DFT results

compound & space group & system & functional & remark & result & experimental value \\
\hline
NiPdGe2 & Pmc21, No. 26 & (010) slab, film thickness 6.0 Å & optB88-vdW & doubtful & work function Φ 4.26 eV & - \\
Sn2Ge5Si5 & Pm, No. 6 & P atom occupying a Si lattice site (P_Si) (site 3 of 5), substituted fraction x = 1/10 & SCAN & doubtful: it includes the strain energy of another functional's geometry & substitutional energy -0.05 eV & - \\
GaSrGeH & P3m1, No. 156 & - & GGA-PBEsol & - & V/N 18.6 Å^3/atom & - \\
YSc4N5 & C2/m, No. 12 & neutral vacancy on the Sc sublattice (V_Sc) (site 2 of 2), 50-atom supercell & r²SCAN & - & average outward breathing displacement of the defect's nearest neighbours 0.175 Å; maximum host-atom displacement 0.220 Å & - \\
L12 NiFe3 & - & (111) slab, film thickness 8.1 Å & EAM (force field) & - & surface energy γ 1.40 J/m^2 & - \\
TaAlO4 & P2/c, No. 13 & (001) slab, film thickness 9.9 Å & HSE06@PBE & - & computed minimum vertical band gap 4.825 eV & - \\
ordered NiGe0.5Si0.5 & P21, No. 4 & (100) slab, film thickness 9.2 Å & GGA-PBEsol & - & work function Φ 4.67 eV & - \\
Ti2ZrPb3O9 & Pmm2, No. 25 & neutral vacancy on the Pb sublattice (V_Pb) (site 2 of 2), 30-atom simulation cell, with respect to the elemental phases & GGA-PBE & - & formation enthalpy 3.75 eV & - \\
B2 CsCl & - & (110) slab, film thickness 5.8 Å & LDA & - & ionisation energy 5.56 eV & CsCl (Pm-3m): ionisation energy = 7.71 eV (photoelectric threshold) \\
InGaPSb & P3m1 & (11-20) surface, 8.4 Å film & HSE06 & - & electron affinity χ 3.61 eV & - \\
Zr5C3Si2 & C2/m, No. 12 & - & optB86b-vdW & - & density of states N(E) averaged over approximately E_F ± 0.4 eV 0.305 states/eV per atom & - \\
Mg2ZnO3 & P-6m2 & - & GGA-PBE & - & computed max. energy gap near E_F 1.842 eV; computed HOMO-LUMO energy gap ΔE_HL 1.842 eV & - \\
scheelite-type ZrGeO4 & - & - & GGA-PBEsol & - & V/N 10.4 Å^3/atom & volume = 10.41 Å³/atom (diffraction) \\
Rh3Hf3Si2Ge & P3, No. 143 & As atom occupying a Si lattice site (As_Si) (next to 3 Hf and 6 Rh), substituted fraction x = 1/6 & PET-OMAD-S (machine-learned potential) & - & substitutional energy 0.68 eV & - \\
3R-MoS2 & - & - & GLLB-SC & - & computed minimum vertical band gap 2.092 eV & - \\
c-BN & - & (110) slab, film thickness 9.0 Å & GGA-PBE & - & surface energy γ 2.78 J/m^2 & - \\
WMo3Se2Te6 & P3m1 & - & rVV10 & - & cell length a 3.535 Å; unit-cell edge length c 27.95 Å & - \\
Zr2N & P42/mnm, No. 136 & (001) slab, film thickness 6.6 Å & vdW-DF-cx & doubtful: it includes the strain energy of another functional's geometry & surface energy γ 2.55 J/m^2 & - \\
MoSe2 & - & sheet & PBE0@PBE & - & computed E_g 2.60 eV & - \\
Al5CuMo2 & P4/mmm, No. 123 & Hg atom occupying an Al lattice site (Hg_Al) (next to 6 Al, 2 Cu and 4 Mo), 5% Hg doping & r²SCAN & - & cell length a 3.760 Å; unit-cell edge length c 8.304 Å; average distance from the impurity site to the 12 nearest atoms 2.796 Å; volume change per atom 1.311 % & - \\
B2Te5 & I4/m, No. 87 & (100) slab, film thickness 4.0 Å & PBE+D3(BJ) & doubtful: it includes the strain energy of another functional's geometry & surface energy γ 0.48 J/m^2 & - \\
Ag2Sc & I4/mmm, No. 139 & - & PET-OMat-S (machine-learned potential) & - & E_form -0.31 eV atom⁻¹ & - \\
MoO2 & - & thin (100)-oriented layer, film thickness ~9 Å & PW91 & - & net spin moment 0.48 μB per atom & - \\
orthorhombic PdGe & - & (010) slab, film thickness 7.0 Å & r²SCAN & - & surface energy γ 1.22 J/m^2 & - \\